{"formula": "PbGe5Te6", "sg": "P3m1, No. 156", "xc": "r2SCAN+rVV10", "volume [Å³ per atom]": 28}
{"formula": "Ag3Pd2Sr", "sg": "Imm2, No. 44", "xc": "r²SCAN", "volume [Å³ per atom]": 20}
{"formula": "copper tungsten selenide", "sg": "Pma2, No. 28", "xc": "r2SCAN+D4", "volume [Å³ per atom]": 24}
{"formula": "K3Nb3O6(BO3)2", "sg": "P31m", "xc": "r²SCAN", "volume [Å³ per atom]": 13, "observed": "volume 13.16 Å³/atom (diffraction)"}
{"formula": "Ca4AsCl5", "sg": "R-3m", "xc": "r²SCAN", "volume [Å³ per atom]": 27}
{"formula": "Ba2TiGe2O8", "sg": "P4bm", "xc": "r²SCAN", "volume [Å³ per atom]": 16, "observed": "Ba2TiGe2O8 (Cmm2): volume 15.61 Å³/atom (diffraction)"}
{"formula": "BiZr3", "sg": "Pm-3n, No. 223", "xc": "r²SCAN", "volume [Å³ per atom]": 23}
{"formula": "Hf2Se", "sg": "P63/mmc", "xc": "r2SCAN+D4", "volume [Å³ per atom]": 21}
{"formula": "Cd3Li2SiAs4", "sg": "P-42m, No. 111", "xc": "r²SCAN", "volume [Å³ per atom]": 22}
{"formula": "magnesium chlorite", "sg": "P-1, No. 2", "xc": "r²SCAN", "volume [Å³ per atom]": 14}
{"formula": "iodine monobromide", "sg": "Cmcm, No. 63", "xc": "r2SCAN+D4", "volume [Å³ per atom]": 38}
{"formula": "CoMgNaH6", "sg": "F-43m, No. 216", "xc": "r²SCAN", "volume [Å³ per atom]": 9}
{"formula": "NbTaNa2S4", "sg": "P-6m2, No. 187", "xc": "r²SCAN", "volume [Å³ per atom]": 18}
{"formula": "Zn5N2Te2", "sg": "C2, No. 5", "xc": "r²SCAN", "volume [Å³ per atom]": 22}
{"formula": "Si2O(PO4)2", "sg": "P-1", "xc": "r²SCAN", "volume [Å³ per atom]": 11}
{"formula": "SnMgGeTe3", "sg": "P3m1, No. 156", "xc": "r2SCAN+rVV10", "volume [Å³ per atom]": 28}
{"formula": "Au2Ca2Ba3Te2", "sg": "R-3m, No. 166", "xc": "r2SCAN+rVV10", "volume [Å³ per atom]": 38}
{"formula": "Mo2NbTi2", "sg": "I4/mmm, No. 139", "xc": "r²SCAN", "volume [Å³ per atom]": 16}
{"formula": "tetragonal yttrium fluorosulfide", "xc": "r²SCAN", "volume [Å³ per atom]": 16, "observed": "YSF (P63/mmc): volume 19.88 Å³/atom (diffraction)"}
{"formula": "InBiTe3", "sg": "R3m, No. 160", "xc": "r2SCAN+rVV10", "volume [Å³ per atom]": 37}
{"formula": "MAX-phase niobium gallium carbide", "xc": "r²SCAN", "volume [Å³ per atom]": 14}
{"formula": "Cs2PoSe3", "sg": "Cm", "xc": "r2SCAN+rVV10", "volume [Å³ per atom]": 42}
{"formula": "GaSnAsS", "sg": "R3m", "xc": "GGA-PBE", "volume [Å³ per atom]": 26}
{"formula": "BiAgLi2Se3", "sg": "R3m, No. 160", "xc": "r2SCAN+rVV10", "volume [Å³ per atom]": 22}
{"formula": "AlMo2Nb", "sg": "Ama2, No. 40", "xc": "r2SCAN+rVV10", "volume [Å³ per atom]": 16}
{"formula": "InPd2Ca", "sg": "Fm-3m, No. 225", "xc": "GGA-PBE", "volume [Å³ per atom]": 20}
{"formula": "Ba4Sb5Br2", "sg": "I4/mmm, No. 139", "xc": "optB86b-vdW", "volume [Å³ per atom]": 35}
{"formula": "klockmannite copper(II) selenide", "xc": "r²SCAN", "volume [Å³ per atom]": 20, "observed": "volume 19.31 Å³/atom (diffraction)"}
{"formula": "ReTeS", "sg": "F-43m, No. 216", "xc": "r²SCAN", "volume [Å³ per atom]": 22, "observed": "volume 21.11 Å³/atom (296 K, diffraction)"}
{"formula": "TlLi7Se2", "sg": "I4/mmm, No. 139", "xc": "GGA-PBE", "volume [Å³ per atom]": 18}
{"formula": "cubic tin monophosphide", "xc": "GGA-PBEsol", "volume [Å³ per atom]": 21}
{"formula": "magnesium telluride", "sg": "Fm-3m, No. 225", "xc": "HSE06", "volume [Å³ per atom]": 26, "observed": "MgTe (P63mc): volume 33.00 Å³/atom (diffraction)"}